First-principles data

Compound  Space group  Functional  Remark  V/N [A^3/atom]  experimental value
Ta2CrWN2  P4mm  LDA  -  11.4  -
Ni12In2AlGa  I4/mmm  PBEsol  -  11.7  -
Bi2Se2Te  Immm  r²SCAN+rVV10  -  33.4  Bi2Se2Te (R-3m): volume 29.43 Å³/atom (diffraction)
Ba4Ti3SnS12  I4mm  r²SCAN  -  23.5  -
ErH3O3  P6_3/m  r²SCAN  not the ground state  8.5  volume 8.50 Å³/atom (diffraction)
GeAs2Te4  Cm  r²SCAN+rVV10  -  28.0  -
LaRuZn  P-62m  PBEsol  -  19.4  -
lead sulfide  P6_3/mmc  LDA  -  25.8  PbS (Fm-3m): volume 25.98 Å³/atom (200 K, diffraction)
HfZn8  I4/mmm  r²SCAN+SOC  -  14.9  -
copper cadmium tin selenide  Fmm2  PET-OMat-S (machine-learned potential)  -  25.3  Cu2CdSnSe4 (I-42m): volume 24.26 Å³/atom (diffraction)
rock-salt HgTe  Fm-3m  HISS  -  27.7  HgTe (F-43m): volume 33.70 Å³/atom (diffraction)
Co5GaC2  Immm  PBEsol  not the ground state  9.3  -
RhPSe  P2_13  HSE06  -  16.1  -
GaAl2N2P  P3m1  r²SCAN+D3(BJ)  -  13.5  -
HfTa2TiSi2  Pmc2_1  MACE-MPA-0 (machine-learned potential)  -  16.6  -
BaMgAg  I4/mmm  PBEsol  -  30.2  -
Sr2AsI  R-3m  r²SCAN  -  36.2  -
VIr2Te3Se3  Cm  r²SCAN  -  22.5  -
Pb4Sn2S2Te3Se  Cm  HSE06  -  30.6  -
Sr2PdNiAs4  Pm  r²SCAN  -  21.1  -
Ra4Mg4Sb3PH4  P3m1  PET-MAD-S 1.6 (machine-learned potential)  -  26.9  -
TaMo2C2  C2/m  r²SCAN+rVV10  -  11.9  -
ordered Ba0.5Ca1.5Ge  Pmc2_1  PBEsol  -  29.8  -
β-zinc orthoarsenite  -  SevenNet-0+D3(BJ) (machine-learned potential)  -  15.1  volume 15.22 Å³/atom (120 K, diffraction)
RbHg2InTe4  I222  PBEsol  -  37.1  -
Ba3As  R-3m  r²SCAN  -  58.6  -
HfTi2TaS2Te5Se  Pm  r²SCAN+D3(BJ)  -  25.8  -
ScAu2Si  Cmcm  PBEsol  -  17.2  -
Mo2SSe2Te  Cm  rVV10  -  22.1  -
ScCr2Ga4  I4/mmm  PBEsol  -  14.3  -
LaYbH2O4  Pm  MACE-MPA-0+D3(BJ) (machine-learned potential)  -  12.0  -
MnFe8Pd3  Pmmm  PBEsol  -  12.5  -